Compound, Space group, Case, Functional, Remark, Result, experimental value
cubic RuAgRb2F6, "Fm-3m, #225", -, r2SCAN, -, volume 17 Å³ per atom, -
Mg3NbN3, Cmcm, -, r2SCAN, -, lowest optical phonon at the zone centre (negative if imaginary) 21.79 cm⁻¹, -
monoclinic HgIrSe4, "P2/m, #10", -, PBEsol, without LO-TO splitting, highest zone-center phonon frequency 242 cm⁻¹, -
fcc Ar, "Fm-3m, #225", at 3 GPa, rVV10, -, volume 27 Å³ per atom, -
monoclinic GaTl2Cs3O6, "C2/m, #12", -, revPBE0, -, calculated smallest direct gap 3.343 eV, -
rhombohedral MoNiO3, "R-3, #148", -, PBEsol, -, density of states within about 0.2 eV of the Fermi level 0.368 states/eV per atom; spin polarisation near the Fermi level 32.21 %; largest spin moment on one atom 1.089 μB, -
monoclinic V2NiMnO7, "C2, #5", -3% uniaxial strain along [001], r2SCAN, not the ground state, longest distance from Ni to its first shell of neighbours 2.069 Å; mean transverse strain 1.298 %, -
Hf4NbS8Te2, P3m1, -, r²SCAN+rVV10, -, formation energy -1.6 eV per atom, -
orthorhombic Pd2RhY2LaGe3, "Amm2, #38", -, PBEsol, -, volume 19 Å³ per atom, -
rhombohedral NbLi3S3Se, "R3m, #160", -, HSE06, -, mean electron effective mass 1.72 electron masses, -
tetragonal SO3, "P-421c, #114", -, TPSSh, -, calculated smallest direct gap 6.971 eV; median energy of the optical transitions 12.46 eV, -
cubic CoCa3O, "Pm-3m, #221", spins parallel, optPBE-vdW, -, largest spin moment on one atom 1.463 μB, -
Nb2AuAl, I4/mmm, -, PBEsol, -, formation energy -0.4 eV per atom, -
orthorhombic Ir6NbTi5, "Immm, #71", -, PET-OMAD-S (machine-learned potential), -, volume 15 Å³ per atom, -
tetragonal SnMgO3, "P4mm, #99", -, r2SCAN, -, calculated smallest direct gap 2.004 eV, -
FeGa2Al6, P-62m, -, WC, -, formation energy -0.1 eV per atom, -
B2 CdTe, -, -, TPSS, -, reflectance at 589 nm 57.71 %; refractive index at 589 nm 1.959; extinction coefficient at 589 nm 3.126; refractive index at 193 nm 0.857; extinction coefficient at 193 nm 2.193, CdTe (F-43m): refractive index = 2.67 (infrared)
VSiP, P4/nmm, -, r2SCAN, -, formation energy -0.5 eV per atom, -
rhombohedral Fe17La2, "R-3m, #166", -, HSE06, -, density of states within about 0.4 eV of the Fermi level 0.430 states/eV per atom; spin polarisation near the Fermi level -41.75 %; largest spin moment on one atom 3.018 μB, -
tetragonal Ga2IrHf5, "I4/mmm, #139", -, PBEsol, without LO-TO splitting, highest zone-center phonon frequency 204 cm⁻¹, -
rhombohedral C13P2, "R-3m, #166", -, r²SCAN-L, doubtful: it includes the strain energy of another functional's geometry, formation energy 0.8 eV per atom, -
C4H7BrClNS2, Cc, at 2 GPa, r²SCAN+D3(BJ), -, volume 12 Å³ per atom, -
orthorhombic GeSe, -, +1.5% uniaxial strain along [010], LDA, -, calculated smallest direct gap 0.849 eV, "unstrained GeSe (orthorhombic layered, Pnma): smallest direct gap = 1.21 eV (300 K, photoreflectance)"
cubic Re3Si, "Fm-3m, #225", -, SevenNet-l3i5 (machine-learned potential), without LO-TO splitting, highest zone-center phonon frequency 266 cm⁻¹, -